First-principles data

WC run on tetragonal Zn3CdO4 (P-4m2), -1.5% biaxial strain in the (001) plane finished: V/N = 13 Å3/atom
DFT-PBEsol run on monoclinic HgMg2Se3 (C2/m) finished: V/N = 21 Å3/atom
OFR2 run on cubic VCo (Pm-3m), +0.5% uniaxial strain along [110] finished: V/N = 12 Å3/atom
DFT-PBEsol run on cubic In4Au9 (P-43m), +1.5% biaxial strain in the (001) plane finished: V/N = 19 Å3/atom [observed: unstrained In4Au9 (P-43m): volume 18.34 Å³/atom (diffraction)]
DFT-PBEsol run on cubic calcia (CaO) (Pm-3m), at 6 GPa finished: V/N = 12 Å3/atom [observed: CaO (Fm-3m) at ambient pressure: volume 13.97 Å³/atom (293 K, diffraction)]
DFT-PBEsol run on trigonal NbTaVN3 (P3m1), at 3 GPa finished: V/N = 10 Å3/atom
BEEF-vdW run on rhombohedral Tl3Pd4 (R-3) finished: V/N = 20 Å3/atom
DFT-r2SCAN run on trigonal Zr2HfO6 (P-3m1) finished: V/N = 11 Å3/atom
DFT-r2SCAN run on monoclinic Ni3CoFe2 (P2/m) finished: V/N = 11 Å3/atom
PET-OMAD-S (machine-learned potential) run on monoclinic GaB5N3P3 (Cm) finished: V/N = 9 Å3/atom
DFT-PBEsol run on monoclinic Ga5MgPt4 (Cm), -1% uniaxial strain along [001] finished: V/N = 16 Å3/atom
rVV10 run on rhombohedral carbon dioxide (CO2) (R-3m), at 0.5 GPa finished: V/N = 13 Å3/atom [observed: CO2 (Pa-3) at ambient pressure: volume 14.82 Å³/atom (150 K, diffraction)]
EAM (force field) run on tetragonal Ni12Pt3Fe (P4/mmm), at 6 GPa finished: V/N = 11 Å3/atom
PET-OMAD-S (machine-learned potential) run on tetragonal Li2MgSiSe4 (I-42m) finished: V/N = 23 Å3/atom
HSE06+D3 run on monoclinic C11H7N (P21) finished: V/N = 10 Å3/atom [observed: volume 10.20 Å³/atom (100 K, diffraction)]
DFT-r2SCAN run on tetragonal GaPt6Ge (I-42m), -1.6% biaxial strain in the (001) plane finished: V/N = 15 Å3/atom